Computed values

Ba2CuTaNb2O10 (P4/mmm) was studied in HSE06, where its computed lowest direct bandgap equals 2.77 eV.
Lu<sub>3</sub>InO<sub>6</sub> (Ia-3, cubic) was studied in HSE06, where its computed lowest direct bandgap equals 4.02 eV.
TiP<sub>2</sub>O<sub>7</sub> (Pa-3, cubic) was studied in r2SCAN+U, where its computed lowest direct bandgap equals 3.43 eV.
NaBiO<sub>3</sub> (R3c, rhombohedral) was studied in HSE06, where its computed lowest direct bandgap equals 1.41 eV.
K<sub>2</sub>PtTe<sub>2</sub> (Immm, orthorhombic) was studied in HSE06, where its computed lowest direct bandgap equals 2.19 eV and its computed E<sub>gap</sub> with SO coupling equals 1.38 eV.
GaAlSb2 (I-42d) was studied in HSE06, where its computed lowest direct bandgap equals 1.57 eV and its computed E<sub>gap</sub> with SO coupling equals 1.19 eV.
Mg<sub>6</sub>Al<sub>2</sub>O<sub>9</sub> (P-31m, trigonal) was studied in HSE06, where its computed lowest direct bandgap equals 6.69 eV.
Within HSEsol, AgAl<sub>27</sub>Sn<sub>14</sub>Te<sub>14</sub> (P1, triclinic) is found to have a computed lowest direct bandgap of 0.76 eV, a computed E<sub>gap</sub> with SO coupling of 0.66 eV, a D<sub>calc</sub> of 4.32 g/cm³ and a decomposition energy ΔE<sub>d</sub> (compound minus competing phases) of 108 meV atom⁻¹.
Within HSE06, bismuthinite (Bi<sub>2</sub>S<sub>3</sub>) (Pnma, orthorhombic) is found to have a computed lowest direct bandgap of 1.83 eV and a computed E<sub>gap</sub> with SO coupling of 1.29 eV. Experiment gives Bi2S3 (Pnma) a band gap of 1.3 eV (orthorhombic). Experiment gives Bi2S3 (Pnma) a smallest direct gap of 1.7 eV (electrodeposited film).
InIrS<sub>3</sub> (R3m, rhombohedral) was studied in HSE06, where its computed lowest direct bandgap equals 2.06 eV and its computed E<sub>gap</sub> with SO coupling equals 1.65 eV.
Ga<sub>2</sub>Ti<sub>2</sub>O<sub>7</sub> (C2/c, monoclinic) was studied in HSE06, where its computed lowest direct bandgap equals 5.25 eV and its computed E<sub>gap</sub> with SO coupling equals 5.04 eV.
Within HSE06, HgZn2O3 (Fdd2) is found to have a computed lowest direct bandgap of 0.89 eV and a computed E<sub>gap</sub> with SO coupling of 0.85 eV.
half-Heusler ScPtSb (F-43m, cubic) was studied in HSE06, where its computed lowest direct bandgap equals 1.40 eV and its computed E<sub>gap</sub> with SO coupling equals 0.79 eV.
MgB<sub>7</sub> (Imma, orthorhombic) was studied in HSE06, where its computed lowest direct bandgap equals 2.47 eV.
Within HSE06, Sr<sub>10</sub>O<sub>4</sub>(AsO<sub>3</sub>)<sub>3</sub>(AsO<sub>4</sub>) (P1, triclinic) is found to have a computed lowest direct bandgap of 4.57 eV and a D<sub>calc</sub> of 4.41 g/cm³.
RaSn<sub>2</sub>Se<sub>5</sub> (Pbam, orthorhombic) was studied in HSE06, where its computed lowest direct bandgap equals 0.86 eV and its computed E<sub>gap</sub> with SO coupling equals 0.59 eV.
Within HSE06, CdAl<sub>2</sub>SnN<sub>4</sub> (Pc, monoclinic) is found to have a computed lowest direct bandgap of 2.61 eV.
Within HSE06, Sn<sub>2</sub>SeS (P2<sub>1</sub>/m, monoclinic) is found to have a computed lowest direct bandgap of 1.41 eV and a computed E<sub>gap</sub> with SO coupling of 0.93 eV.
Within HSE06, RaSnO<sub>3</sub> (Pm-3m, cubic) is found to have a computed lowest direct bandgap of 2.35 eV and a computed E<sub>gap</sub> with SO coupling of 2.13 eV.
Within HSE06, 6H-SrMnO<sub>3</sub> is found to have a computed lowest direct bandgap of 3.10 eV, a D<sub>calc</sub> of 5.62 g/cm³ and a decomposition energy ΔE<sub>d</sub> (compound minus competing phases) of 11 meV atom⁻¹. In experiments on SrMnO3 (4H hexagonal perovskite, P63/mmc), the band gap is 2.5 eV (film, UV-Vis transmission).
Al3BO6 (P21/m) was studied in HSE06, where its computed lowest direct bandgap equals 6.57 eV.
orthorhombic BaSiO<sub>3</sub> was studied in HSE06, where its computed lowest direct bandgap equals 6.48 eV, its computed E<sub>gap</sub> with SO coupling equals 6.34 eV, its D<sub>calc</sub> equals 4.38 g/cm³ and its decomposition energy ΔE<sub>d</sub> (compound minus competing phases) equals 23 meV atom⁻¹. Experiment gives it a density of 4.399 g/cm³ (orthorhombic, 298 K).
LiDyO<sub>2</sub> (Pnma, orthorhombic) was studied in HSE06 (remark: 4f levels left out), where its computed lowest direct bandgap equals 6.34 eV.
Within HSE06, Cs<sub>2</sub>HgSnS<sub>4</sub> (C2/c, monoclinic) is found to have a computed lowest direct bandgap of 2.33 eV.
LaCuOI2 (P21/m) was studied in HSE06, where its computed lowest direct bandgap equals 3.32 eV and its computed E<sub>gap</sub> with SO coupling equals 3.15 eV.
Within HSE06, BeSi<sub>2</sub>CN<sub>2</sub> (Cmc2<sub>1</sub>, orthorhombic) is found to have a computed lowest direct bandgap of 5.09 eV, a D<sub>calc</sub> of 3.25 g/cm³ and a decomposition energy ΔE<sub>d</sub> (compound minus competing phases) of 50 meV atom⁻¹.
Rb<sub>2</sub>LiLaH<sub>6</sub> (Fm-3m, cubic) was studied in HSE06, where its computed lowest direct bandgap equals 3.42 eV and its computed E<sub>gap</sub> with SO coupling equals 2.76 eV.
Within HSE06, Na<sub>3</sub>GaSiO<sub>5</sub> (Pna2<sub>1</sub>, orthorhombic) is found to have a computed lowest direct bandgap of 5.10 eV and a computed E<sub>gap</sub> with SO coupling of 5.10 eV.
Within HSE06, CsLa<sub>3</sub>P<sub>2</sub>Se<sub>2</sub> (R-3m, rhombohedral) is found to have a computed lowest direct bandgap of 1.47 eV, a computed E<sub>gap</sub> with SO coupling of 1.05 eV, a D<sub>calc</sub> of 5.04 g/cm³ and a decomposition energy ΔE<sub>d</sub> (compound minus competing phases) of 13 meV atom⁻¹.
Within HSE06, Y<sub>2</sub>MoN<sub>4</sub> (Pnma, orthorhombic) is found to have a computed lowest direct bandgap of 3.16 eV, a computed E<sub>gap</sub> with SO coupling of 3.15 eV, a D<sub>calc</sub> of 5.15 g/cm³ and a decomposition energy ΔE<sub>d</sub> (compound minus competing phases) of -88 meV atom⁻¹.
In4P3N9 (P21) was studied in HSE06, where its computed lowest direct bandgap equals 2.99 eV, its computed E<sub>gap</sub> with SO coupling equals 2.59 eV, its D<sub>calc</sub> equals 5.36 g/cm³ and its decomposition energy ΔE<sub>d</sub> (compound minus competing phases) equals 107 meV atom⁻¹.
Ba<sub>3</sub>AlO<sub>4</sub>F (I4/mcm, tetragonal) was studied in HSE06, where its computed lowest direct bandgap equals 5.51 eV.